Benchmark for C6H6N4S2 (P21/c)

### Volume
| source | value | notes |
|---|---|---|
| r2SCAN+rVV10 | 10.37 Å³/atom | calculated |
| expt. | 10.74 Å³/atom | 150 K, diffraction |